Within MN12-SX, RhAsSe (P2_13) (under biaxial strain of -1.5% in the (111) plane) is found to have a calculated direct gap Eg,dir of 2.211 eV. Within PBEsol+SOC, IrPbCsH6 (P3m1) is found to have a calculated direct gap Eg,dir of 1.985 eV. SnInAgSe4 (I-4) was studied in DFT-LDA, where its calculated direct gap Eg,dir equals 0.377 eV. rhombohedral BN (at 1.5 GPa) was studied in DFT-LDA, where its calculated direct gap Eg,dir equals 4.622 eV. When BN (hexagonal (layered), P63/mmc) is measured, the smallest direct gap is 6.42 eV (film, 300 K, photocurrent excitation spectroscopy). Within HSE12s+SOC, CdHg3ZnS5 (R3m) is found to have a calculated direct gap Eg,dir of 1.006 eV. AlSiCN (P3m1) (at 8 GPa) was studied in PBEsol+D3, where its calculated direct gap Eg,dir equals 4.532 eV. Within HSE06 hybrid DFT, chalcopyrite InAgSe2 (I-42d) ((110)-plane biaxial strain: +1.5%, cell clamped out of plane) is found to have a calculated direct gap Eg,dir of 0.932 eV, an E_strain of 4.182 meV atom⁻¹ and an average in-plane stress (σxx + σyy)/2 (tensile > 0) of 1.525 GPa. Measurements on unstrained InAgSe2 (I-42d) find a band gap of 1.23 eV (approximate value). kawazulite (Bi2Te2Se) was studied in evGW@r²SCAN, where its calculated direct gap Eg,dir equals 0.691 eV. Measurements on it find a band gap of 0.3 eV (kawazulite, rhombohedral tetradymite-type, single crystal, 295 K, infrared reflectance with Kramers-Kronig analysis). AlReGe (P4/nmm) was studied in GGA-PBEsol, where its calculated direct gap Eg,dir equals 0.878 eV. corundum-type In2S3 (under biaxial strain of +0.5% in the (10-10) plane) was studied in GGA-PBEsol, where its calculated direct gap Eg,dir equals 0.623 eV. Experimentally, unstrained In2S3 (β, I41/amd) has a smallest direct gap of 2.03 eV (300 K, optical). Within GGA-PBEsol, ordered Ge0.25Si0.75 (P-4m2) (under biaxial strain of -1.5% in the (001) plane) (remark: doubtful: the gap is so narrow that the bands may be crossed or inverted) is found to have a calculated direct gap Eg,dir of 0.553 eV. WCdBa2O6 (I4/m) (at 6 GPa) was studied in HSE06 hybrid DFT, where its calculated direct gap Eg,dir equals 4.937 eV. Within DD-RSH-CAM, ScKO2 (P6_3/mmc) is found to have a calculated direct gap Eg,dir of 7.573 eV. Within B3LYP, ZrP2O6F2 (P-3m1) (under biaxial strain of +1% in the (0001) plane) is found to have a calculated direct gap Eg,dir of 6.194 eV. Al2CaC2 (P-3m1) (at 2 GPa) was studied in GGA-PBEsol, where its calculated direct gap Eg,dir equals 1.869 eV. NbTaK2O6 (Imm2) (under biaxial strain of -2% in the (010) plane) was studied in DD-r²SCANH+SOC (remark: doubtful: the cell's symmetry or starting geometry may have kept it from a lower structure), where its calculated direct gap Eg,dir equals 3.688 eV.